Calculated properties

| compound | space group | case | theory | remark | result | experiment |
|---|---|---|---|---|---|---|
| cuprite (Cu2O) | - | (311) surface plane, film thickness 6.4 Å | GGA-PBEsol | - | E_vac − E_CBM 4.2 eV | Cu2O (cuprite, Pn-3m): electron affinity 3.2 eV |
| BaYMn4P4 | P4/mmm | - | r²SCAN | - | length of lattice vector a 3.760 Å; c lattice constant 11.79 Å | - |
| Sc5MgSe6 | C2/m, no. 12 | (010) surface plane, film thickness 5.7 Å | GGA-PBEsol | - | electronic DOS in a window of about ±0.2 eV centered on the Fermi energy 0.581 states/eV per atom | - |
| Mn3Cd2O8 | C2/m, no. 12 | oxygen-site sulfur (SO) (site 1 of 3), 1 of 16 replaced | r²SCAN | not the ground state | length of lattice vector a 10.72 Å; unit cell dimension b 5.850 Å; c lattice constant 5.020 Å; ⟨dNN⟩ (dopant site, 3-fold coordination) 2.295 Å; ΔV_atom/V_atom 3.580 % | - |
| BaSr4Ca8 | C2/m | (100) surface, 6.3 Å film | HSE06 | - | electronic DOS in a window of about ±0.2 eV centered on the Fermi energy 1.026 states/eV per atom | - |
| CuPdRhTi | Pmmm, no. 47 | neutral titanium vacancy (VTi), supercell of 32 atoms | HSE06 | - | electronic DOS in a window of about ±0.4 eV centered on the Fermi energy 0.264 states/eV per atom | - |
| chalcopyrite SnZnAs2 | I-42d, no. 122 | zinc-site calcium (CaZn), 1 of 8 replaced | r²SCAN+rVV10+SOC | - | energy of substitution -0.5 eV | - |
| CoCrLiIO6 | R3, no. 146 | - | TASK | - | calculated band gap Eg 0.0 eV | - |
| Ga2CdO4 | P-42m, no. 111 | gallium-site zinc (ZnGa), 1 of 8 replaced | PET-OMat-S (machine-learned potential) | - | energy of substitution 2.4 eV | - |
| γ-Ti3O5 | C2/c | Cu substituting for Ti (site 2 of 2), 1 in 12 | GGA-PBEsol | - | electronic DOS in a window of about ±0.4 eV centered on the Fermi energy 0.586 states/eV per atom | - |
| SnGa5Sr3Ba2 | P-6m2, no. 187 | - | r²SCAN | - | length of lattice vector a 5.858 Å; c lattice constant 10.70 Å | - |
| MoVS3Se | Pm | - | rVV10 | - | average volume per atom 19 Å3/atom | - |
| Al5Ag3 | P4mm, no. 99 | neutral silver vacancy (VAg) (site 3 of 3), 32-atom host supercell, Al-rich regime | r²SCAN | - | formation energy E_f 0.6 eV | - |
| MoZrN2 | P-6m2, no. 187 | - | HISS | - | electronic DOS in a window of about ±0.4 eV centered on the Fermi energy 0.274 states/eV per atom | - |
| FeCd4OSe4 | I-4, no. 82 | (100) surface plane, film thickness 4.5 Å | HSE06 | - | net magnetic moment μ 0.4 μB/atom | - |
| Ge2HfTiO6 | R3m | (11-20) surface, 5.6 Å film | HSE06 | - | calculated band gap Eg 3.9 eV | - |
| CrSbS3 | Pnma | (001) surface, 12.5 Å film | r²SCAN+rVV10 | - | γ_surf 0.3 J m⁻² | - |
| Ge11Si5 | P3m1 | neutral Ge vacancy (site 11 of 11), 48-atom cell, Si-rich | PET-OMat-S (machine-learned potential) | - | formation energy E_f 2.3 eV | - |
| Sn2AlCu7Pd2 | Imm2, no. 44 | - | GGA-PBEsol | - | formation energy per atom -0.2 eV/atom | - |
| ferropseudobrookite (Ti2FeO5) | - | oxygen-site nitrogen (NO) (next to 1 Fe and 3 Ti), 1 of 30 replaced | HSE06 | - | calculated energy separation between the highest filled and lowest empty states 0.510 eV; total magnetization of the cell 25 Bohr magnetons; maximum atom-resolved spin moment 3.874 Bohr magnetons | - |
| In6AlP5Sb2 | R3m | neutral Sb vacancy (next to 1 Al and 3 In), 42-atom cell | HSE06 | doubtful: a hybrid seldom loses a moment, so this one has probably kept a false state from its start | calculated energy separation between the highest filled and lowest empty states 0.000 eV; total magnetization of the cell 0.000 Bohr magnetons; maximum atom-resolved spin moment 0.000 Bohr magnetons | - |
| KHSe3 | P-1, no. 2 | (100) surface plane, film thickness 18.9 Å | PBEsol+D3(BJ) | doubtful: it includes the strain energy of another functional's geometry | γ_surf 0.4 J m⁻² | - |
| AlCu7 | R-3m, no. 166 | (11-20) surface plane, film thickness 5.2 Å | LDA | - | workfunction 4.6 eV | - |
| α-quartz GeO2 | P3121 | - | LMBJ | - | calculated largest Eg near the Fermi energy 6.307 eV; calculated energy separation between the highest filled and lowest empty states 6.307 eV | band gap 6.6 eV (hexagonal, quartz type) |